When Al2 Ga1 Rh1 (space group Cmcm) is calculated with r²SCAN, the Rh–Al nearest-neighbor distance is 2.54 Å and the Rh–Ga nearest-neighbor distance is 2.60 Å.
When Co2 Ga2 Zn1 (space group P4/mbm) is calculated with r²SCAN, the d ln M/d ln V is 1.39 and the bulk modulus B is 143 GPa.
When Rb1 S1 Se1 U1 (space group R3m) is calculated with r²SCAN+rVV10, the electric field gradient V_zz at S is -0.20 ×10²¹ V/m², the EFG asymmetry parameter η at the S site is 0.00, the magnitude of C_Q(S) is 0.329 MHz and the S NQR frequency ν_NQR (highest line) is 0.165 MHz.
We ran r²SCAN on Ba1 Fe2 Se3 (space group Pmc21) and found that its mean-field critical temperature is 1360 K, its Weiss temperature is 172 K, its bandwidth of the spin-wave dispersion is 334 meV and its highest magnon speed is 46 km s⁻¹. As measured, Ba1 Fe2 Se3 (Pnma) has a highest magnon energy of 198 meV (the centre of the highest band, at 5 K, by inelastic neutron scattering, on a powder).
We ran r²SCAN on Au1 Ni1 Sr4 (space group C2/c) and found that its number of electrons in occupied 3d states per Ni atom is 9.2, its occupied Ni 3d band centre relative to E_F is -1.19 eV, its number of electrons in occupied 5d states per Au atom is 9.9 and its occupied Au 5d band centre relative to E_F is -4.84 eV.
We ran r²SCAN+rVV10 on K3MnSc3Te8 (space group R-3m) and found that its magnetic moment is 0.22 Bohr magnetons per atom.
We ran r²SCAN on PbZrO3 (lead zirconate) (space group I4/mcm) and found that its number of electrons in occupied 2p states per O atom is 4.9 and its centre of gravity of the occupied O 2p states with respect to the top of the valence band is -2.28 eV.
When Nb5 S20 V3 (space group Cm) is calculated with r²SCAN+rVV10, the d ln M/d ln V is 0.90 and the bulk modulus B is 34.1 GPa.
When Mn1 S4 Sc2 (space group C2/m) is calculated with r²SCAN, the bulk elastic modulus is 66 GPa.
We ran r²SCAN on K3Cu2HgF9 (space group P-3m1) and found that its calculated band-gap energy is 0.00 eV.
When RbHgCl2F (space group P21/m) is calculated with r²SCAN+rVV10 shifted to the HSE06 gap, the photon energy hν at the 1 per micron onset of direct absorption is 3.91 eV, the calculated absorption onset relative to the band gap is 0.11 eV, the photon energy hν at the 10 per micron onset of direct absorption is 4.64 eV, the direct absorption coefficient at 589 nm is 0.00 per μm and the ideal solar cell efficiency η (thickness L = 0.5 μm, direct absorption) is 0.1 %.
When CuAu2Zn8 (space group C2/m) is calculated with r²SCAN, the Im ε_inter at ħω = 3 eV is 13 and the Im ε_inter at ħω = 5 eV is 3.7.